r2SCAN meta-GGA run on AgAsS (space group Pnma), (101) surface finished: non-dissociative NH₃ adsorption energy with the r2SCAN functional = -0.94 eV
HSEsol run on Sr₂Zn₃O₅ (space group #71) finished: calculated band-gap energy = 1.98 eV
r2SCAN meta-GGA run on β-mercury sulfide finished: net magnetic moment μ = 0.00 Bohr magnetons per atom
r2SCAN+rVV10 run on phosphorus trioxide (P₄O₆) (space group #11) finished: depth of the hole polaron level = 2.31 eV, EST (hole) = 0.964 eV
r2SCAN meta-GGA run on Pd₃S₄ (space group #227) finished: average volume per atom = 18.1 Å³/atom
r2SCAN+D4 run on Cd(C₄H₄N₂)(SCN)₂ (space group #11) finished: average volume per atom = 13.8 Å³/atom; vs lab value: volume = 14.26 Å³/atom (293 K, diffraction)
r2SCAN meta-GGA run on D03 Fe₃Ge (331) (remark: perhaps lowered by a distortion) finished: specific surface energy = 1.67 J/m2
DFT (PBEsol) run on HfNi6Si4 (space group R-3m), (01-15) surface, no spin finished: WF = 4.84 eV
r2SCAN meta-GGA run on LaZn₃Ge (space group #63) finished: shear modulus of elasticity = 49 GPa, elastic modulus (E) = 122 GPa
r2SCAN meta-GGA run on TaBeGa (201̄) (space group #12) finished: WF = 4.74 eV
r2SCAN meta-GGA run on HoFe₂Ge₂ (space group #139) finished: average volume per atom = 16.5 Å³/atom
derived from a search for surface states (r2SCAN+rVV10) run on CuMgInTe₃ (space group #20) (remark: may differ on a face or cut of like energy) finished: bulk bandgap retention at the surface with a semilocal functional = 94 %
HSE06 hybrid DFT run on BaSrMgWO₆ (space group #216) finished: calculated band-gap energy = 4.33 eV
r2SCAN meta-GGA run on Nb2Cu3Sb4 (space group P63/mmc) finished: shear modulus of elasticity = 41 GPa, elastic modulus (E) = 109 GPa
the study of adsorption in HSE06 (starting from r2SCAN+rVV10's structures) run on Ba₂S₃ (100) (space group #109) (remark: at this coverage) finished: H adsorption energy (HSE06) = 0.76 eV
the study of doping limits (r2SCAN, against HSE06's band edges) run on magnesium diselenite (MgSe₂O₅) (space group #60) finished: n-type Fermi-level limit below EC = 1.45 eV, Fermi-level limit for hole doping, measured upward from the top of the valence band = 0.64 eV
HSE06 hybrid DFT run on zinc metagermanate (ZnGeO₃) (space group #62) finished: calculated direct gap Eg^dir = 3.97 eV, calculated band gap including spin-orbit coupling = 3.97 eV
r2SCAN+U run on TiV2O4 (space group Cmmm) finished: calculated direct gap Eg^dir = 0.86 eV
r2SCAN meta-GGA run on AgPd₃S₄ (121) (space group #84) finished: specific surface energy = 0.72 J/m2
r2SCAN meta-GGA run on NiGaSn (space group #64) finished: ΔEf = -0.15 eV/atom
HSE06 hybrid DFT run on CuFe8Ga7Te8O48 (space group P312) finished: calculated band-gap energy = 2.91 eV
r2SCAN+rVV10 run on Hg4Te3S (space group P-43m) finished: net magnetic moment μ = 0.00 Bohr magnetons per atom
r2SCAN meta-GGA run on cubic cadmium peroxide (space group #205) finished: calculated band-gap energy = 1.90 eV
r2SCAN meta-GGA run on Fe₆Ga₂Al (space group #164) finished: ΔEf = -0.07 eV/atom